First-principles data

Hg4ZnSeTe4 [I-4m2, no. 119] was studied in Stillinger-Weber (force field), where its volume equals 31 Å^3/atom. Cs3MnO4 [I-42m] was studied in MACE-MPA-0+D3(BJ) (machine-learned potential), where its lowest Γ-point phonon frequency excluding acoustic modes (imaginary reported as negative) equals -42.68 cm⁻¹. Within vdW-DF3-opt1, Au4CuBi4 [I-42m, no. 121] is found to have an average DOS within approximately ±0.2 eV of the Fermi level of 0.474 states/eV per atom. Within DFT-HSE06, RuPt6Ag3 [P3m1, no. 156] is found to have a computed Eg of 0.0 eV. BaSi7P10 [P1, no. 1] was studied in DFT-HSE06, where its heat of formation equals -0.3 eV atom⁻¹. Within rev-vdW-DF2, InSb2Se4 [Cm, no. 8] (Cm order) is found to have a heat of formation of -0.3 eV atom⁻¹. Sc3Hf2TaRu6 [Cmmm, no. 65] was studied in DFT-r2SCAN, where its bulk modulus equals 189 GPa. VSnGe [P3112, no. 151] was studied in DFT-PBEsol, where its volume equals 17 Å^3/atom. Cu4Al [P213, no. 198] (+2% biaxial strain in the (110) plane) was studied in DFT-PBEsol, where its energy difference ΔE with respect to the unstrained lattice equals 6.333 meV/atom and its mean biaxial stress (tension positive) equals 4.121 GPa. Cs6BiSbSe6 [R3m, no. 160] was studied in mBJ, where its computed Eg equals 2.3 eV. ScInGa2O6 [Imm2] was studied in MACE-MPA-0 (machine-learned potential), where its heat of formation equals -2.3 eV atom⁻¹. ordered AlP0.2Sb0.8 [I-4, no. 82] (at 1.5 GPa) was studied in DFT-HSE06 (remark: doubtful), where its electron effective mass m* equals 0.33 m_0. Within DFT-PBEsol, CrOs3Al2 [Cmmm] is found to have a net magnetic moment μ of 0.1 μ_B/atom. Within revTPSS, YNiSn2 [Cmcm, no. 63] (on the lattice of YNiGe2) is found to have an average DOS within approximately ±0.2 eV of the Fermi level of 0.369 states/eV per atom. Experimentally, PdCu (Pm-3m) has a formation enthalpy of -25.3 kJ/mol. Within DFT-PBEsol, B2 PdCu [Pm-3m] is found to have a heat of formation of -0.1 eV atom⁻¹. ZnAlPSe [R3m] was studied in DFT-HSE06, where its electron effective mass m* equals 0.35 m_0. Within AM05, Sr2CdPBi [P4/mmm, no. 123] is found to have an average DOS within approximately ±0.2 eV of the Fermi level of 0.256 states/eV per atom. AgCu3Au3In [P-6m2, no. 187] (at 9 GPa) was studied in DFT-r2SCAN, where its volume equals 15 Å^3/atom. Ti3Br2Cl4 [P3m1] was studied in HSE06+D3, where its volume equals 21 Å^3/atom. Within DFT-PBEsol, MgZn2SeTe2 [Immm] is found to have a mass per unit volume of 6.112 g/cm^3, a mean nearest-neighbor separation of 2.723 angstrom, a lattice constant a of 3.947 angstrom, a length of lattice vector b of 5.521 angstrom, a c-axis length of 12.20 angstrom and a mean Zn-site bond distance (CN = 6) of 2.792 angstrom. KReF6 [Fm-3m, no. 225] (+2% uniaxial strain along [110]) was studied in DFT-PBEsol, where its mass per unit volume equals 3.071 g/cm^3, its mean nearest-neighbor separation equals 1.981 angstrom, its minimum first-shell coordination distance d_min of F equals 1.890 angstrom, its longest F bond length in the first coordination shell equals 1.890 angstrom and its mean lateral strain ε_lat equals -0.911 %. Mg2RuH6 [Fm-3m, no. 225] (at 12 GPa) was studied in r2SCAN-L, where its electron effective mass m* equals 0.76 m_0. PuAl3 [Pm-3m, no. 221] (+4.5% biaxial strain in the (001) plane, other dimensions held) was studied in DFT-HSE06, where its computed Eg equals 0.0 eV. Within SCAN0, K2BaSnI6 [R3, no. 146] (at 2 GPa) is found to have a computed Eg of 4.5 eV. Measurements on SiP (Cmc21) find a volume of 20.64 Å³/atom (293 K, diffraction). SiP (silicon phosphide) [R-3m, no. 166] was studied in DFT (LDA), where its volume equals 19 Å^3/atom. Within DFT-HSE06, FePdS2 [P-6m2, no. 187] is found to have an average DOS within approximately ±0.2 eV of the Fermi level of 0.284 states/eV per atom, a spin polarization near the Fermi level of 52.37 % and a highest spin moment of any atom of 2.748 μ_B. LuZrFeGe2 [C2/m, no. 12] was studied in r2SCAN+rVV10, where its average DOS within approximately ±0.2 eV of the Fermi level equals 0.606 states/eV per atom. Cr4AgZnSe8 [F-43m] was studied in TPSS, where its net magnetic moment μ equals 0.8 μ_B/atom. Zr3NbTi2Ge4 [Amm2, no. 38] (+0.8% biaxial strain in the (100) plane) was studied in DFT-r2SCAN, where its volume equals 18 Å^3/atom. C5H5Cl3Ti [P21/m, no. 11] (at 0.5 GPa) was studied in DD-RSH-CAM, where its computed Eg equals 5.5 eV. As measured, unstrained Ti2N (P42/mnm) has a volume of 12.37 Å³/atom (diffraction). ε-dititanium nitride [P42/mnm, no. 136] (-1.2% biaxial strain in the (110) plane) was studied in SevenNet-l3i5 (machine-learned potential), where its volume equals 12 Å^3/atom. Mo3Co2NiSi3 [P3m1, no. 156] (+2% uniaxial strain along [1-100]) was studied in r2SCAN+rVV10, where its average DOS within approximately ±0.2 eV of the Fermi level equals 0.512 states/eV per atom, its energy difference ΔE with respect to the unstrained lattice equals 1.516 meV/atom and its uniaxial stress σ (positive in tension) equals 1.932 GPa.